Calculated properties

We ran DFT-r2SCAN on Ag2CO3 (space group P21/m) (+1% uniaxial strain along [001]) and found that its volume per atom is 13 Å³/atom. In the lab, unstrained Ag2CO3 (P21/m) shows a volume of 12.57 Å³/atom (diffraction).

We ran CHGNet 0.3.0 (machine-learned potential) on BaV4O9 (barium vanadium oxide) (space group Pmmn) and found that its arithmetic mean of the Voigt and Reuss shear moduli is 31.45 GPa, its aggregate Young's modulus Y (VRH) is 83.89 GPa, its ν (Hill average) is 0.334, its longitudinal wave velocity of the polycrystalline aggregate is 5.253 km/s, its shear sound speed (polycrystalline) is 2.624 km/s and its Debye temperature from elastic constants is 376.7 K.

When SnPb7Se4Te4 (space group Pm) (-0.8% biaxial strain in the (010) plane) is calculated with r²SCAN+rVV10, the E_strain is 1.090 meV atom⁻¹ and the average of the two in-plane principal stresses (tension taken as positive) is -0.692 GPa.

We ran r²SCANh on intermetallic Cs2NiBi2 (space group Cmcm) (in the unit cell of Cs2PdBi2) and found that its calculated E_gap is 1.1 eV.

We ran r²SCAN+rVV10 on ordered Mg0.25Cd0.75S0.5Se0.5 (space group R-3m) and found that its calculated lowest direct bandgap is 0.795 eV.

We ran DFT-PBEsol on Sc3CP (space group Cmcm) and found that its volume per atom is 16 Å³/atom.

When NpPd2Si2 (neptunium palladium silicide) (space group I4/mmm) is calculated with DFT-r2SCAN (remark: not the ground state), the N(E) within ~0.2 eV of EF is 0.722 states/eV per atom, the DOS spin polarization near EF is 15.29 % and the maximum site-projected spin moment is 3.676 Bohr magnetons.

We ran DFT-PBEsol on Ba2PtNiO6 (space group Fm-3m) and found that its magnetic moment per atom is 0.4 μ_B/atom.

When Be4Zn2Se5Te (space group P3m1) (+1% biaxial strain in the (0001) plane, other dimensions held) is calculated with DFT-HSE06, the calculated lowest direct bandgap is 2.832 eV, the E_strain is 1.769 meV atom⁻¹ and the average of the two in-plane principal stresses (tension taken as positive) is 1.593 GPa.

We ran DFT-PBEsol on Sc2GeO4 (space group R-3m) (pressure: 3 GPa) and found that its effective mass of electrons is 0.58 m_e.

When Hf4ZnGaN2 (space group P-6m2) (+3% uniaxial strain along [11-20], other dimensions held) is calculated with DFT-PBEsol, the N(E) within ~0.2 eV of EF is 0.315 states/eV per atom, the E_strain is 11.69 meV atom⁻¹ and the uniaxial stress (+ tensile, − compressive) is 8.211 GPa.

When intermetallic HfTa4Mo (space group Amm2) (in the unit cell of Ta4NbMo) is calculated with DFT-PBEsol, the calculated E_gap is 0.0 eV.

We ran DFT-r2SCAN on In2SiO5 (space group Pnma) (on the lattice of Y2SiO5) and found that its mean nearest-neighbor separation is 1.823 Å and its average first-shell bond length around the In site is 2.246 Å.

When NbWGe2Si2 (space group C2/m) ((001) plane strained biaxially by +0.8%) is calculated with DFT-r2SCAN, the maximum distance from Nb to its first-shell neighbors is 2.742 Å and the εzz (z normal to the (001) plane) is -0.475 %.

We ran rVV10 on C6H6Cl6FeO9Ru2 (space group P-1) (pressure: 1 GPa) and found that its magnetic moment per atom is 0.1 μ_B/atom.

We ran DFT-HSE06 on NiZnC6N6 (space group Fm-3m) and found that its calculated lowest direct bandgap is 5.226 eV.

We ran DFT-HSE06 on Sn2GeSeTe2 (space group P3m1) ((0001) plane strained biaxially by -2%) and found that its calculated E_gap is 0.3 eV.

We ran r²SCAN+D3(BJ) on ordered VS0.8Se1.2 (space group P3m1) (-3.6% uniaxial deformation along [1-100], cell otherwise fixed) and found that its N(E) within ~0.4 eV of EF is 0.606 states/eV per atom, its E_strain is 13.41 meV atom⁻¹ and its uniaxial stress (+ tensile, − compressive) is -6.598 GPa.

We ran DFT-r2SCAN on Y4PdNi2Zn (space group R-3m) and found that its N(E) within ~0.2 eV of EF is 0.690 states/eV per atom, its arithmetic mean of the Voigt and Reuss shear moduli is 32.14 GPa, its aggregate Young's modulus Y (VRH) is 85.55 GPa, its elastic stiffness coefficient c11 is 127.5 GPa, its elastic stiffness coefficient c12 is 62.63 GPa and its elastic stiffness coefficient c13 is 63.22 GPa.

When SbBSe (space group R-3m) (+4.5% biaxial strain in the (0001) plane) is calculated with r²SCAN+rVV10, the εzz (z normal to the (0001) plane) is -2.025 %.

We ran DFT-r2SCAN on Ag12AuSb3 (silver gold antimonide) (space group Fmm2) and found that its density is 10.22 g/cm³, its mean nearest-neighbor separation is 2.916 Å, its a-axis length is 9.648 Å, its b-axis lattice constant is 12.06 Å, its c lattice constant is 10.38 Å and its average Sb-site bond length (12 nearest neighbors) is 3.009 Å.

We ran PET-OMAD-S (machine-learned potential) on W2GaC (space group P63/mmc) and found that its arithmetic mean of the Voigt and Reuss shear moduli is 78.15 GPa, its aggregate Young's modulus Y (VRH) is 207.7 GPa, its elastic stiffness coefficient c11 is 265.8 GPa, its elastic stiffness coefficient c12 is 144.0 GPa, its elastic stiffness coefficient c13 is 178.1 GPa and its elastic stiffness coefficient c33 is 305.6 GPa.

We ran HSE06+D3(BJ) on CuSnO2 (copper tin oxide) (space group C2/m) ((010) plane strained biaxially by -1.5%) and found that its maximum site-projected spin moment is 0.707 Bohr magnetons.

When Ca2Ag7AuP4 (calcium silver gold phosphide) (space group Pm) ((001) plane strained biaxially by +2.4%) is calculated with DFT-r2SCAN, the a-axis length is 8.071 Å, the b-axis lattice constant is 4.260 Å, the c lattice constant is 7.803 Å, the density is 7.155 g/cm³, the mean nearest-neighbor separation is 2.603 Å and the smallest first-neighbour distance of phosphorus is 2.450 Å.